{"compound": "CaGePt2Si", "space_group": "No. 107", "method": "PBEsol", "Drude ħω_p (rms average over x, y and z) [eV]": 5.238, "ωp (basal plane) [eV]": 5.399, "free-carrier plasma energy in the c direction [eV]": 4.901, "direction-averaged ρλ [10⁻¹⁶ Ω m²]": 11.38, "(ρλ)_ab [10⁻¹⁶ Ω m²]": 10.16, "c-axis resistivity–mean free path product [10⁻¹⁶ Ω m²]": 14.97}
{"compound": "MoO6Zn3", "space_group": "No. 146", "system": "biaxially strained by +2% in the (0001) plane, cell otherwise fixed", "method": "r2SCAN", "lowest zone-center optical phonon frequency (negative if imaginary) [cm⁻¹]": 60.46, "relative permittivity εr (electronic contribution, averaged over directions)": 5.084, "long-wavelength refractive index n∞ averaged over polarisation directions": 2.255, "birefringence (ne − no)": -0.176}
{"compound": "Au2InPdSn2", "space_group": "No. 160", "method": "MACE-MPA-0 (machine-learned potential)", "lowest zone-center optical phonon frequency (negative if imaginary) [cm⁻¹]": 25.13}
{"compound": "AsS3Y4", "space_group": "No. 139", "system": "with the lattice vectors of Y4SbS3", "method": "r2SCAN", "mean distance to the closest neighbouring atom [angstrom]": 2.847, "mean distance between the arsenic site and the 6 closest atoms [angstrom]": 2.863}
{"compound": "AgNi5Sn2", "space_group": "No. 38", "method": "MACE-MPA-0 (machine-learned potential)", "remark": "without LO-TO splitting", "top zone-centre optical mode [cm⁻¹]": 223}
{"compound": "La4O", "space_group": "No. 221", "system": "under biaxial strain of -0.8% in the (110) plane", "method": "PBEsol", "density of states within about 0.2 eV of the Fermi energy [states/eV per atom]": 1.046, "E_strain [meV/atom]": 1.241, "average in-plane stress (σxx + σyy)/2 (tensile > 0) [GPa]": -0.929}
{"compound": "CoNiZr2", "space_group": "No. 11", "system": "under 8 GPa", "method": "r2SCAN", "longest Zr–X distance (X = first-shell neighbor) [angstrom]": 2.755, "ΔV/V [%]": -4.765}
{"compound": "B2GaInN4", "space_group": "No. 160", "method": "HSE06", "computed band gap [eV]": 1.93}
{"compound": "BaGe2LaSi2", "space_group": "No. 164", "method": "PBEsol", "incompressibility [GPa]": 61}
{"compound": "Hf2N3Na", "space_group": "No. 164", "method": "LDA", "remark": "doubtful: it includes the strain energy of another functional's geometry", "formation energy per atom [eV/atom]": -2.02}
{"compound": "BaSrPdAg", "space_group": "Amm2", "system": "+2% biaxial strain in the (001) plane", "method": "r2SCAN", "cell parameter a [angstrom]": 4.868, "b-axis length [angstrom]": 4.529, "unit-cell parameter c [angstrom]": 11.59, "volumetric mass density [g/cm³]": 5.710, "mean distance to the closest neighbouring atom [angstrom]": 3.080, "min. Sr–1NN distance [angstrom]": 3.237}
{"compound": "AsGa4N3", "space_group": "No. 156", "system": "+3% uniaxial strain parallel to [1-100]", "method": "r2SCAN", "remark": "without LO-TO splitting", "top zone-centre optical mode [cm⁻¹]": 646}
{"compound": "Si2V3W", "space_group": "No. 42", "method": "PET-OMAD-S (machine-learned potential)", "lowest zone-center optical phonon frequency (negative if imaginary) [cm⁻¹]": 149.4}
{"compound": "GaGe2In2S6Sc", "space_group": "No. 5", "method": "PBEsol", "remark": "doubtful: the gap is so narrow that the bands may be inverted", "hole effective mass (harmonic mean over directions) [m0]": 0.453}
{"compound": "WMnFeAl", "space_group": "F-43m", "system": "-1% biaxial strain in the (001) plane", "method": "SevenNet-0 (machine-learned potential)", "E_strain [meV/atom]": 1.424, "average in-plane stress (σxx + σyy)/2 (tensile > 0) [GPa]": -1.840}
{"compound": "Ga3AlAs2Sb2", "space_group": "P3m1", "method": "PBEsol", "remark": "without LO-TO splitting", "top zone-centre optical mode [cm⁻¹]": 345}
{"compound": "AsRhTi", "space_group": "No. 216", "system": "+1% uniaxial strain parallel to [111]", "method": "evGW@r²SCAN", "computed band gap [eV]": 1.34}
{"compound": "BaIn2Mg2", "space_group": "No. 139", "system": "with the lattice vectors of BaMg2Au2", "method": "HSE06", "computed band gap [eV]": 0.00}
{"compound": "Br5ClHg4I2", "space_group": "No. 42", "method": "HSE06+D3(BJ)", "CBM effective mass [m0]": 0.25}
{"compound": "AlCaGaIr", "space_group": "No. 160", "method": "PBEsol", "incompressibility [GPa]": 75}
{"compound": "hexagonal-diamond Ge", "space_group": "No. 194", "method": "Tersoff (force field)", "remark": "without LO-TO splitting", "top zone-centre optical mode [cm⁻¹]": 330, "measured": "highest zone-centre phonon = 299 cm⁻¹ (4-layer polytype, powder, Raman)"}
{"compound": "AuPdPtSn2", "space_group": "No. 156", "method": "r²SCAN+rVV10", "cell volume per atom [Å3/atom]": 19.3}
{"compound": "PtNi3", "space_group": "R-3m", "method": "PBEsol", "net magnetic moment μ [Bohr magnetons per atom]": 0.58, "measured": "Ni0.75Pt0.25 (alloy): saturation moment per atom = 0.44 μB"}
{"compound": "Al2Sr", "space_group": "No. 191", "method": "PBEsol", "computed band gap [eV]": 0.00}